Calculated properties

pyrochlore-type tungstic oxide; DFT (r2SCAN); volume 17 Å³/atom; vs observed: WO3 (P21/c): volume 13.24 Å³/atom (diffraction)
BaMgSbF (space group P4/nmm, no. 129); r²SCAN+rVV10; calculated band gap 1.5 eV
lutetium zirconium germanide LuZrGe (space group I4/mmm, no. 139); DFT (r2SCAN); net moment 0.0 μB/atom
LuTe (space group P63/mmc); r²SCAN+rVV10; density 9.35 g/cm³; cohesive energy 4.87 eV/atom; states at Fermi level 0.32 per eV per atom
sodium barium phosphide NaBaP (space group P6̄2m, no. 189); r²SCAN+rVV10; Fröhlich coupling α of the electrons 1.09; binding of the electrons' large polaron 34.1 meV; Fröhlich coupling α of the holes 1.14; binding of the holes' large polaron 35.7 meV; mean energy of the longitudinal polar phonons 31 meV; static permittivity behind the polarons 17.5
barium nickel sulfide BaNiS₂ (space group Cmcm, no. 63); r²SCAN+rVV10; calculated band gap 0.1 eV
Sr2NiZrO6 (space group R-3); DFT (r2SCAN); volume 12 Å³/atom
thorium rhodium hydride ThRhH₆ (space group R3̄m, no. 166); DFT (r2SCAN); volume 9 Å³/atom
ErSI (space group R3̄m, no. 166); r²SCAN+rVV10 (remark: 4f moments left out); net moment 0.0 μB/atom
La2Ni2Sn (space group Immm); DFT (PBEsol); phonon-limited resistivity at 300 K along the best direction 47.16 μΩ cm; ratio of the highest to the lowest resistivity by direction 1.34; phonon-limited resistivity at 77 K by Ziman's formula 11.43 μΩ cm; rise of the phonon-limited resistivity with temperature at 300 K 0.34 % per K; Drude lifetime of the electrons at 300 K 10.8 fs; plasma energy in PBEsol 2.90 eV
Ti-Cu-Al compound TiCuAl₂ (space group P4/mmm, no. 123); DFT (r2SCAN); net moment 0.0 μB/atom
rubidium scandium oxide RbScO₂ (space group P6₃/mmc, no. 194); DFT (r2SCAN); density 4.61 g/cm³; energy above competing phases -27 meV/atom; cohesive energy 5.55 eV/atom
Dy-Rh-Sn compound DyRh₂Sn (space group Fm3̄m, no. 225); DFT (r2SCAN) (remark: 4f moments left out); net moment 0.2 μB/atom
Th-Re-Tc-Al compound Th₂ReTc₂Al (space group Cmcm, no. 63); DFT (r2SCAN); calculated band gap 0.0 eV
AuInTe2 (space group I-42d); r²SCAN+rVV10; volume 33 Å³/atom
GdCo3B2 (space group P6/mmm); PBEsol, quasi-harmonic to first order; thermal expansion along c at 300 K by PBEsol 16.4 10⁻⁶/K